First-principles data

C2H3P in Cmc21, at 1.5 GPa; rVV10; volume: 11.4 Å³/atom
SnAl2SrO6 in R32, rhombohedral; DFT-LDA; volume: 10.1 Å³/atom
In3Au2Ni in P3m1, trigonal; SevenNet-l3i5 (machine-learned potential); volume: 21.6 Å³/atom
TiZr2S6 in P-31c, trigonal; rev-vdW-DF2; volume: 21.2 Å³/atom
AsInS2 in R3m, rhombohedral; r²SCAN; volume: 23.6 Å³/atom
indium fluoride in Pm-3m, cubic; GGA-PBEsol; volume: 17.8 Å³/atom; vs lab value: InF3 (R-3c): volume 15.19 Å³/atom (diffraction)
stannite HgCu2GeS4 in I-42m, tetragonal, -1% biaxial strain in the (100) plane; GGA-PBEsol; volume: 19.5 Å³/atom; vs lab value: unstrained HgCu2GeS4 (I-42m): volume 19.84 Å³/atom (diffraction)
Ba2Bi2O7 in C2/m, -2.4% biaxial strain in the (010) plane; GGA-PBEsol; volume: 21.0 Å³/atom
NiCoFe2Ge8 in Immm, orthorhombic; SevenNet-l3i5 (machine-learned potential); volume: 17.0 Å³/atom
HgZn4S2Te3 in Cm, -2.25% biaxial strain in the (001) plane; CHGNet 0.3.0+D3(BJ) (machine-learned potential); volume: 25.5 Å³/atom
AlGa3Au2Ca2 in Cm, monoclinic; GGA-PBEsol; volume: 19.4 Å³/atom
Al5PtCoTa in Pmm2, orthorhombic; MACE-MPA-0 (machine-learned potential); volume: 14.4 Å³/atom
TiScN2 in P4/mmm, tetragonal; PET-OMAD-S (machine-learned potential); volume: 10.1 Å³/atom
gallium selenide in P63/mmc, hexagonal; PBEsol+D3(BJ); volume: 23.5 Å³/atom; vs lab value: GaSe (P-6m2): volume 24.14 Å³/atom (diffraction)
Cu14MnGe in P4/mmm, tetragonal; HSE; volume: 12.4 Å³/atom
Hg4PbZnS2Se4 in Cm, monoclinic; HSE; volume: 28.5 Å³/atom
ZnNaAgSiTe4 in I-4, tetragonal; SCAN+rVV10; volume: 30.7 Å³/atom
TlInSn2Bi2 in Cm; GGA-PBEsol; volume: 28.3 Å³/atom
VMo2Se2Te4 in P3m1, trigonal, -1% biaxial strain in the (0001) plane; rev-vdW-DF2; volume: 23.9 Å³/atom
C4H20B4Cl2N2O6 in P-1, triclinic, +1.6% uniaxial strain along [010]; PET-OMat-S+D3(BJ) (machine-learned potential); volume: 9.6 Å³/atom
CoIr2W in Cmcm, orthorhombic; MACE-MPA-0 (machine-learned potential); volume: 13.8 Å³/atom
SnSTe in Aem2, orthorhombic; rev-vdW-DF2; volume: 27.2 Å³/atom
Ni3PdTi2HfAs4 in Pm, monoclinic; MACE-MPA-0 (machine-learned potential); volume: 15.9 Å³/atom
NiCu5Al4 in P3m1; GGA-PBEsol; volume: 12.9 Å³/atom
LaLuAl2O6 in P4/mmm, at 12 GPa; HSE; volume: 9.8 Å³/atom
C4H12F4O2S2Sn2 in P-1; r2SCAN+D3(BJ); volume: 11.6 Å³/atom; vs lab value: volume 11.90 Å³/atom (100 K, diffraction)
InPd2Zn in P4/mmm, tetragonal; vdW-DF-cx; volume: 15.6 Å³/atom
Ga4RhRu5Mn2 in Cm, monoclinic; CHGNet 0.3.0 (machine-learned potential) (remark: not the ground state); volume: 13.7 Å³/atom
SnZrPb2O6 in Pm, monoclinic; r²SCAN; volume: 14.2 Å³/atom
GaAu2PtSc4 in R-3m, rhombohedral; r2SCAN+rVV10; volume: 18.6 Å³/atom
tetragonal molybdenum monoboride, at 6 GPa; r²SCAN; volume: 10.1 Å³/atom; vs lab value: MoB (I41/amd) at ambient pressure: volume 10.23 Å³/atom (diffraction)
CoIr2Mo in Ama2, orthorhombic; GGA-PBEsol; volume: 13.3 Å³/atom